Simulation summary

r2SCAN gives DyMn6Ge6 (#191) an elastic shear modulus of 97.3 GPa, a Young's modulus of 235 GPa, a Poisson's ratio (μ) of 0.21, a ρ of 8.15 g/cc, a bulk modulus of elasticity of 134 GPa and a universal anisotropy factor A_U of 0.11. r²SCAN+U gives KNa2FeO3 (#62) a m_e* of 0.79 m₀. r2SCAN predicts that ScRh2Sn (#123) has a Bader partial charge averaged over Sc sites of 1.61 e, a Bader partial charge averaged over Rh sites of -0.98 e and a Bader partial charge averaged over Sn sites of 0.35 e. r2SCAN predicts that YGa (#221) has an Y 4d electron count per atom (filled states) of 2.1, an yttrium 4d band centre (filled states only, Fermi level at zero) of -2.32 eV, a Ga 4s electron count per atom (filled states) of 1.2, a gallium 4s band centre (filled states only, Fermi level at zero) of -6.53 eV, a Ga 4p electron count per atom (filled states) of 2.2 and a gallium 4p band centre (filled states only, Fermi level at zero) of -2.19 eV. r²SCAN+U gives K3Na3NiF8 (R-3m) an energy separation to the next valence band of the same spin of 0.00 eV and an energy offset to the valence-band maximum of the other spin channel of 0.08 eV. r2SCAN gives CsRh2F7 (#15) a Cs 5p electron count per atom (filled states) of 5.9, a band center ε_5p − E_VBM of occupied Cs states of -5.61 eV, a Rh 4d electron count per atom (filled states) of 7.1, a band center ε_4d − E_VBM of occupied Rh states of -2.11 eV, a F 2p electron count per atom (filled states) of 5.6 and a band center ε_2p − E_VBM of occupied F states of -4.54 eV. r²SCAN+U gives VO2 (vanadium dioxide) (#62) an elastic shear modulus of 24.6 GPa, a Young's modulus of 48.3 GPa, a Poisson's ratio (μ) of -0.02, a ρ of 3.02 g/cc, a bulk modulus of elasticity of 5.5 GPa and a universal anisotropy factor A_U of 9.8. As measured, VO2 (P21/c) has a density of 4.65 g/cm³. As measured, VO2 (monoclinic M1, P21/c) has a bulk modulus of 213 GPa (300 K, high-pressure powder XRD). r2SCAN predicts that mullite-type Al8O5(BO4)(BO3)3 has a hole effective mass along [010] of 4.2 m₀.